Crystal  Space group  Case  Theory  Remark  Result  observed
L12 Ag3Au  Pm-3m  with the lattice vectors of MgAg3  DFT-PBE  without LO-TO splitting  highest Γ-point phonon frequency 148 cm^-1  -
Lu3ScAg4  Im-3m  -  PET-MAD-S 1.6 (machine-learned potential)  -  V/N 21.5 A^3/atom  -
chromium sulfide bromide  -  2D sheet, uniaxially strained in-plane by -2.4%, normal to a shortest lattice vector  DFT-r2SCAN  -  unit-cell edge length a 3.544 angstrom; b 4.638 angstrom; mean nearest-neighbour (NN) spacing 2.415 angstrom; thickness t measured between outermost atomic centres 5.644 angstrom; smallest first-neighbour distance of chromium 2.365 angstrom; longest Cr–X distance (X = first-shell neighbor) 2.513 angstrom  -
Pb2AlBiO6  Fm-3m  at 12 GPa  DFT-r2SCAN  -  V/N 12.0 A^3/atom  -
trigonal Zn2NCl  P3m1  -  r2SCAN+D4  doubtful  orientationally averaged effective hole mass (harmonic average) 0.220 mₑ  -
cubic Ag2Mg3Se4  P-43m  -  PBE+D3(BJ)  -  orientationally averaged effective hole mass (harmonic average) 0.252 mₑ; Hill shear modulus 4.16 GPa; isotropic Young's modulus in the Voigt–Reuss–Hill (VRH) scheme 12.14 GPa; elastic stiffness c11 61.46 GPa; elastic stiffness c12 42.25 GPa  -
Y3AlO6  Cm  -1.2% biaxial strain in the (001) plane  DFT-PBE  -  orientationally averaged effective hole mass (harmonic average) 2.847 mₑ  -
α-NaAlO2  R-3m  -  DFT-PBE  without LO-TO splitting  highest Γ-point phonon frequency 651 cm^-1  -
trigonal AgLi5Cl6  P-3m1  uniaxial strain ∥ [1-100]: -1.5%  DFT-r2SCAN  -  theoretical smallest direct gap 4.144 eV  -
rhombohedral lead titanate  R3m  -  B3LYP  -  theoretical band gap E_g 3.66 eV  -
33R-silicon carbide  R3m  -  GFN1-xTB (tight binding)  -  m_e* 0.58 mₑ  SiC (phase not stated): electron mass 0.6 m_e
tetragonal ZrCdO2Se  P4/mmm  -  PET-OMat-S (machine-learned potential)  -  elastic stiffness c44 17.03 GPa; Poisson's ratio ν_H in the Hill approximation 0.291  -
LaYNi2S6  P4/mmm  -  DFT (LDA)  -  DOS within ~0.2 eV of E_F 0.566 states/eV per atom  -
orthorhombic Ni2CoMn  Pmmm  uniaxial [001] strain of -4.5%, laterally clamped  CHGNet 0.3.0 (machine-learned potential)  -  strain energy per atom 21.23 meV atom⁻¹; uniaxial tensile stress (negative in compression) -15.34 GPa  -
orthorhombic sodium tellurite  Pma2  uniaxial strain ∥ [100]: +1.5%  DFT-PBEsol  -  unit-cell edge length a 10.75 angstrom; b 4.802 angstrom; unit cell dimension c 3.695 angstrom; mass density 3.856 g/cm³; mean nearest-neighbour (NN) spacing 2.044 angstrom; smallest first-neighbour distance of sodium 2.316 angstrom  -
monoclinic Lu2YLaO6  Pm  -  DFT-r2SCAN  -  theoretical band gap E_g 4.07 eV  -
hexagonal V3TaC4  P-6m2  -  MACE-MPA-0 (machine-learned potential)  -  wavenumber of the lowest-lying optical phonon at the Brillouin zone centre (negative if imaginary) 111.4 cm^-1  -
fcc silver  -  -  DFT-PBE  -  V/N 17.8 A^3/atom  volume 17.06 Å³/atom (diffraction)
InVC2  R3m  +4.5% biaxial strain in the (11-20) plane  DFT-PBEsol  -  strain energy per atom 38.47 meV atom⁻¹; mean in-plane normal stress in the tension-positive convention 10.10 GPa  -
monoclinic AlGaSb2  Cm  uniaxial strain ∥ [001]: -0.8%  PBE0@PBE  -  theoretical band gap E_g 1.50 eV  -
Ba2RuSnO6  P4/mmm  +2% uniaxial strain along [100], other dimensions held  DFT-PBE  -  net spin moment 0.22 μB per atom  -
wurtzite gallium phosphide  -  uniaxial strain ∥ [11-20]: -0.5%  DFT-PBE  -  V/N 21.0 A^3/atom  unstrained GaP (F-43m): volume 20.24 Å³/atom (diffraction)
hexagonal VTa2N3  P-62m  -  MS2  doubtful: it includes the strain energy of another functional's geometry  ΔE_f -1.15 eV atom⁻¹  -
orthorhombic cesium tetrabromozincate  Pnma  uniaxial strain ∥ [010]: +1%  DFT-r2SCAN  -  unit-cell edge length a 10.28 angstrom; b 7.826 angstrom; unit cell dimension c 13.50 angstrom; mass density 3.981 g/cm³; mean nearest-neighbour (NN) spacing 2.777 angstrom; smallest first-neighbour distance of zinc 2.407 angstrom  Cs2ZnBr4 (Pnma): a = 10.196, b = 7.77, c = 13.517 Å (diffraction, on the paper's own axes)
CoNiGeSi  P4mm  on the lattice of PtNiGeSi  DFT (LDA)  -  theoretical band gap E_g 0.00 eV  -
rhombohedral HgCdSe2  R3m  -  PET-OMat-S (machine-learned potential)  -  V/N 30.4 A^3/atom  -
orthorhombic Ta2NbV2C5  Immm  uniaxial strain ∥ [010]: -1.2%  MACE-MPA-0 (machine-learned potential)  -  V/N 10.4 A^3/atom  -
In2Ge2O7  Fd-3m  at 4.5 GPa  PET-MAD-S 1.6 (machine-learned potential)  -  V/N 10.3 A^3/atom  In2Ge2O7 (C2/m) at ambient pressure: volume 12.73 Å³/atom (300 K, diffraction)
C  Fd-3m  -1% biaxial strain in the (001) plane  PBE+D3  -  V/N 5.6 A^3/atom  unstrained C (Fd-3m): volume 5.67 Å³/atom (293 K, diffraction)
orthorhombic iron disulfide  -  -  DFT-PBEsol  -  theoretical band gap E_g 0.80 eV  -
cubic TiZrSr2O6  Fm-3m  -1% equibiaxial strain in (111)  DFT-r2SCAN  -  strain energy per atom 2.886 meV atom⁻¹; mean in-plane normal stress in the tension-positive convention -3.335 GPa  -
PtPbSeTe  P4/mmm  -  DFT (LDA)  -  DOS within ~0.2 eV of E_F 0.441 states/eV per atom; mean magnitude of the group velocity on the Fermi surface 9.123 10⁵ m/s  -